Computed values

Ni2Ge [P63/mmc], (10-10) surface, 3.4 Å film; LDA; E_vac − EF 4.6 eV
Au3Mg2 [P-3m1], (0001) surface, 16.8 Å film; PBE+D3(BJ); E_vac − EF 3.4 eV
Al [Fm-3m], (110) surface, 14.2 Å film; GGA-PBEsol; E_vac − EF 4.1 eV; vs lab value: work function = 4.28 eV (fcc, (110) face)
(100)-oriented AgAl5 surface [#12], 21.2 Å slab; r²SCAN; E_vac − EF 4.1 eV
ordered TaAs0.5P0.5, (11-20) film, roughly 10 angstroms thick; RPBE; E_vac − EF 4.1 eV
(100)-oriented LaCu2Sn2 surface [#129], 9.0 Å slab; r²SCAN; E_vac − EF 4.1 eV
(110)-oriented MgHg2 surface [#139], 13.8 Å slab; GGA-PBE; E_vac − EF 4.0 eV
TiCrP [P-62m], (10-10) surface, 22.2 Å film; r²SCAN (remark: doubtful); E_vac − EF 4.0 eV
W2MoSi6 [Fmmm], (001) surface, 6.8 Å film; rev-vdW-DF2; E_vac − EF 4.6 eV
(110)-oriented bcc Cr surface, 6.0 Å slab; optB88-vdW (remark: doubtful); E_vac − EF 5.1 eV; vs lab value: Cr (Im-3m): work function = 4.6 eV (average value)
(0001)-oriented hcp Zr surface, 7.7 Å slab; GGA-PBEsol; E_vac − EF 4.3 eV; vs lab value: Zr (P63/mmc): work function = 4.05 eV (thermionic)
(110)-oriented RhCuAl2 surface [#123], 4.2 Å slab; GGA-PBE; E_vac − EF 4.7 eV
2H-TaS2, sheet, 4 ML; r²SCAN+rVV10; E_vac − EF 6.1 eV; vs lab value: TaS2 (P63/mmc): work function = 5.6 eV
GeIn2Te4, As substituting for Te (3-fold site) in a sheet, 1 in 16; WC; E_vac − EF 5.2 eV
ordered HfTe1.5S1.5, Zr on the Hf site (ZrHf) (10-fold site) in a sheet, with 8.33% zirconium and +1% equibiaxial strain in the sheet plane; GGA-PBEsol (remark: doubtful); E_vac − EF 4.9 eV
AgCuIn4, (100) film, about 10 Å thick, with Pd for the outermost In; GGA-PBEsol; E_vac − EF 4.6 eV